DFT results

- LiGaSnO4 [P4_122, #91]: r2SCAN+rVV10 density-of-states mass of the electrons 0.35 mₑ, electron mass in the lightest direction 0.35 mₑ, electron mass in the heaviest direction 0.36 mₑ, electrons' distance to the next band at their edge 2.51 eV, density-of-states mass of the holes 15.72 mₑ, hole mass in the lightest direction 4.25 mₑ
- Ca2LaVO6 [Cmc21]: r2SCAN meta-GGA volume 14.7 Å³ per atom
- Chevrel-phase TlMo6Se8, (10-11) slab: r2SCAN meta-GGA surface energy 0.30 J/m²
- MgZn3Se3Te on In2PAs at −0.3% strain, cation first, with As–Zn pairs: DFT (PBEsol) size of the barrier's strain 2.46 %
- Ti2CN [R-3m]: r2SCAN meta-GGA magnetic moment 0.00 μB per atom
- GaP with 25% GaAs, doped with 10^17.25 cm⁻³ Be, grown at 600 °C with anion share 0.4 and 10^−1 bar of hydrogen, annealed at 475 °C: HSE (33% exact exchange) defect energies in mass action log10 of the holes per cm³ 17.22, supersaturation -0.420 eV
- spinel cadmium aluminate [Fd-3m, #227]: a hybrid's calculation of manganese's light (HSE06 ΔSCF on r2SCAN+U's structure, scaled to measurement) energy of Mn²⁺'s emission 2.40 eV
- ThTe2I2 [C2/m]: HSE06 hybrid DFT theoretical band gap 1.43 eV
- Ag(100)|MgO|MgO|NiO at −2% strain: VASP (PBE+U) work function 3.66 eV, ordering energy 55.4 meV, film's stress -5.89 N/m, work of separation 0.343 J/m²
- silicon alloyed with 10% germanium and grown at 450 °C with 10^19.8 aluminum atoms per cubic centimeter: VASP (PBEsol) log10 of the holes per cm³ 19.80, acceptor level 0.0286 eV, supersaturation 0.476 eV
- SmLu2Pd2 [R3, #146]: r2SCAN meta-GGA (remark: 4f moments left out) magnetic moment 0.00 μB per atom
- lithium manganese oxide [P2/m, #10]: r2SCAN+U theoretical band gap 1.33 eV; vs expt.: LiMn2O4 (Fd-3m): band gap 1.2 eV
- Rh2Si [Pnma, #62], (010) slab: r2SCAN meta-GGA work function 4.82 eV
- Nb3NiSi3 [Immm]: r2SCAN meta-GGA formation energy -0.70 eV per atom
- Ruddlesden-Popper Sr2SnO4 [I4/mmm]: r2SCAN meta-GGA formation energy -2.64 eV per atom
- CuS2 [Pnnm]: r2SCAN meta-GGA magnetic moment 0.00 μB per atom
- Y3O4I [P4/mmm, #123]: r2SCAN meta-GGA magnetic moment 0.00 μB per atom
- OsIr [Pmma, #51], (100) slab: r2SCAN meta-GGA surface energy 2.76 J/m²
- KZrSe2 [R-3m]: DFT (PBE) volume 25.8 Å³ per atom
- CsInF4 [Cmcm, #63]: r2SCAN meta-GGA magnetic moment 0.00 μB per atom
- LiZn2GaO4 [Pc, #7]: r2SCAN+U, scaled to measurement energy of Mn²⁺'s emission from r2SCAN+U 2.43 eV
- SnSe:Li (N_Li = 10^17.5 cm⁻³, T_growth = 350 °C, anion share = 1): VASP (PBEsol with hybrid band edges) log10 of the holes per cm³ 18.33, log10 of the compensating charge per cm³ 12.03, supersaturation -0.325 eV
- ordered W0.25Mo1.75N3 [Cm, #8], compare: mixture: DFT-LDA volume in LDA 9.66 Å³ per atom, formation energy in LDA -0.817 eV per atom
- post-perovskite CaPtO3, ion: Ca, by: vacancy, directions: 1: r2SCAN (on a learned potential's structures, which DFT didn't relax again where its forces were small, with any size correction from that potential's own relaxations) migration barrier for Ca by vacancies 1.49 eV
- TaPtSi [Pnma, #62]: r2SCAN+rVV10 density 14.95 g/cm³, energy above competing phases -43 meV/atom, cohesive energy 7.19 eV/atom, states at Fermi level 0.48 per eV per atom
- Ba2YAgSi2 [P-4m2, #115]: r2SCAN+rVV10 magnetic moment 0.00 μB per atom
- lead hexachloroplatinate [R-3, #148]: r2SCAN+rVV10 density 5.08 g/cm³, energy above competing phases 59 meV/atom, cohesive energy 3.08 eV/atom
- Fe2CoGe [F-43m, #216], (110) slab: RPBE adsorption energy of H by RPBE -0.63 eV, adsorption energy of N by RPBE -0.51 eV, adsorption energy of H less that of N by RPBE -0.12 eV
- ScInF6 [R-3], (01-12) surface, against: InP: r2SCAN meta-GGA semilocal ionisation energy 11.05 eV, semilocal electron affinity 4.14 eV
- Si: silicon with 2 Si added, in charge state +2, structure 15f3ba: our DFT code (PBEsol) energy from the start -0.85 eV
- three-coordinate oxygen vacancy neighboring tantalum and strontium in HfO2 at a relative chemical potential Δμ(O) of −1 eV: HSE06 hybrid DFT depth of the first electron 1.77 eV, relaxation energy of the first electron 1.36 eV, correlation energy U 0.286 eV, binding energy 2.09 eV
- Sc3Re [Fm-3m, #225], (311) slab: DFT (PBE) work function 3.05 eV